Simulation summary

Crystal & Space group & Case & Method & Remark & Result & experiment \\
\hline
S2O3F4 & P1 & - & r2SCAN+D4 & - & volume per atom 15 Å³/atom & - \\
SrMg2Br6 & C2/m & - & HSE06+D3 & - & net spin moment 0.0 μB per atom & - \\
K$_{2}$LiYBi$_{2}$ & P$\bar{4}$m2 & - & HSE06 with spin-orbit coupling & - & E$_{g}$,dir − E$_{g}$ (HSE06+SOC) 0.12 eV; decrease in the HSE06 bandgap on including SOC 0.34 eV & - \\
SrNi3O6 & P2/m & - & r²SCAN & - & maximum local moment m$_{max}$ 1.61 μB; magnetization 0.00 T; min(E$_{non}$-FM) − E$_{FM}$ -7.4 meV per magnetic atom & - \\
KLi$_{2}$Ag$_{3}$S$_{3}$ & P6$_{3}$22 & - & r2SCAN+rVV10 & - & volume per atom 21 Å³/atom & - \\
Cs$_{2}$NaFe$_{3}$O$_{6}$ & C2 & - & r²SCAN & - & volume per atom 17 Å³/atom & - \\
cubic perovskite CsSnCl$_{3}$ & - & - & PBE & - & volume per atom 36 Å³/atom & volume 33.35 Å³/atom (diffraction) \\
EuCN$_{2}$ & Pnnm & - & r2SCAN+U, with Eu²⁺ and U = 5 eV & - & lowest empty 4f level in r2SCAN+U 12.0 eV; position of the highest occupied 4f level (r2SCAN+U) 1.6 eV & - \\
LiBO$_{2}$ & R$\bar{3}$m & - & HSE06 & - & theoretical band gap 9.8 eV & LiBO2 (P21/c): optical gap 7.56 eV (vacuum-UV transmission cutoff) \\
LiDyS$_{2}$ & P$\bar{3}$m1 & - & r2SCAN+rVV10 & 4f moments left out & net spin moment 0.0 μB per atom & - \\
Co$_{3}$Ni$_{2}$Zn & C2/m & double counting: fixed, kelvin: 600 & PBEsol+DMFT at 600 K with a fixed double counting & - & magnetic-ion contribution to the states at the poorer edge of the DMFT gap (0 if there is no gap or a wide band sets it) 0.0 % & - \\
Co$_{3}$V$_{2}$O$_{8}$ & Cmce & - & r2SCAN+U+rVV10 & - & net spin moment 0.7 μB per atom & - \\
In2TiBr6 & R-3 & - & r2SCAN+rVV10 & - & volume per atom 30 Å³/atom & - \\
LiSc$_{3}$Ni$_{2}$Sb$_{3}$ & Imm2 & - & r²SCAN & - & formation energy per atom -0.8 eV atom⁻¹ & - \\
LiFeS$_{2}$ & Cm & - & HSE06 & - & theoretical direct band gap 2.18 eV & - \\
Li15Gd2Cu3 & P4/mmm & - & r2SCAN+rVV10 & - & theoretical band gap 0.0 eV & - \\